First-principles data

When a sheet of ordered In0.5Ga0.5Se0.5Te0.5 (bilayer, 180° twist, Te above a hollow site) is calculated with r²SCAN+D3(BJ), the binding energy of the two layers is 0.243 J/m².
When Zr2SiGeO8 [I-4] is calculated with SevenNet-l3i5 (machine-learned potential), the formation energy is -2.8 eV per atom.
We ran DFT-LDA on ordered Mo0.5W0.5S0.5Se1.5 [P3m1] (SL with (m, n) = (2, 2)) and found that its volume is 19 Å³ per atom.
When cubic antiperovskite Sr3GeO [Pm-3m] is calculated with DFT (PBEsol), the density is 4.674 g/cm³, the mean distance to the nearest neighbour is 2.706 Å, the lattice constant a is 4.998 Å and the mean distance from Ge to its 12 nearest neighbours is 3.534 Å.
We ran DFT-LDA on Cl6 Te1 Tl2 [Fm-3m] and found that its mean electron effective mass is 0.42 electron masses.
When a sheet of In2 Te3 (parallel-stacked bilayer with Te directly above non-interfacial Te) is calculated with DFT-LDA, the work function is 5.4 eV.
Experimentally, GaP0.5As0.5 (alloy, F-43m) has a band gap of 2.0 eV (300 K). We ran PBEsol+D3(BJ) on CuAu-ordered GaP0.5As0.5 [P-4m2] and found that its calculated band gap is 1.2 eV.
We ran r²SCAN+D4 on a sheet of Bi1 S1 Sb1 Te2 (parallel bilayer, Te-on-Te stacking) (remark: doubtful) and found that its ionization potential is 5.1 eV.
We ran DFT-LDA on ordered K0.5Na0.5Au [P4/mmm] and found that its formation energy is -0.2 eV per atom.
When a sheet of Br2 Co1 (two monolayers in the same orientation, bromine above cobalt) is calculated with LDA (VWN), the net magnetic moment is 1.0 μB per atom.
When Al4P2AsSb [Cm] is calculated with DFT (PBEsol), the hole mass (harmonic mean over directions) is 0.254 m_e.
When Co2 Ni2 Pd1 Pt1 [P3m1] (SL with (m, n) = (2, 2)) is calculated with DFT-LDA (remark: doubtful: it includes the strain energy of another functional's geometry), the formation energy is 0.1 eV per atom.
We ran DFT-LDA on Mo1 S2 Se2 Ta1 [P3m1] (SL with (m, n) = (4, 4)) (remark: doubtful) and found that its density of states within about 0.4 eV of the Fermi level is 0.369 states/eV per atom.
When CsNaTe [P4/nmm] is calculated with DFT (PBE), the static dielectric constant is 9.
We ran PBE+D3(BJ) on a sheet of ordered In0.5Ga0.5Se and found that its calculated smallest direct gap is 1.693 eV.
As measured, Sn (I41/amd) has a volume of 27.06 Å³/atom (298 K, diffraction). When face-centered cubic Sn is calculated with LAK, the volume is 30 Å³ per atom.
When Ag1 Al1 Cu3 Ni2 Sn1 [Pmm2] (SL with (m, n) = (1, 1)) is calculated with SevenNet-l3i5 (machine-learned potential), the shear modulus (Hill average) is 34.81 GPa, the Young's modulus (Hill average) is 95.72 GPa, the highest zone-centre vibration of the computed cell is 264.4 cm⁻¹, the Poisson's ratio (Hill average) is 0.375, the longitudinal speed of sound in a polycrystal is 4.532 km/s and the transverse speed of sound in a polycrystal is 2.028 km/s.
We ran DFT (PBEsol) on As1 Ga4 N2 P1 [Pm] and found that its mean distance from Ga to its nearest neighbour is 2.028 Å.
We ran SCAN on ordered InP0.5Sb0.5 [P-4m2] (remark: doubtful: it includes the strain energy of another functional's geometry) and found that its formation energy is -0.2 eV per atom.
We ran PET-OMat-S (machine-learned potential) on Ag1 C1 Mn6 N1 Zn1 [P4/mmm] (SL with (m, n) = (2, 2)) and found that its elastic constant C44 is 55.63 GPa.
When ordered Al0.5Ga0.5P [P-4m2] (SL with (m, n) = (2, 2)) is calculated with DFT (PBE), the bulk modulus is 80 GPa.
We ran r2SCAN meta-GGA on Al1 As1 Co1 Cu1 [Pmn21] (remark: doubtful: it includes the strain energy of another functional's geometry) and found that its formation energy is -0.1 eV per atom.
When ordered ThSi0.5Ge0.5Te [P4/nmm] (SL with (m, n) = (2, 2)) is calculated with r2SCAN meta-GGA, the volume is 27 Å³ per atom.
When HfNbVTiSi8 [Cm] (1 + 1 superlattice) is calculated with DFT (PBE) (remark: doubtful: it includes the strain energy of another functional's geometry), the formation energy is -0.4 eV per atom.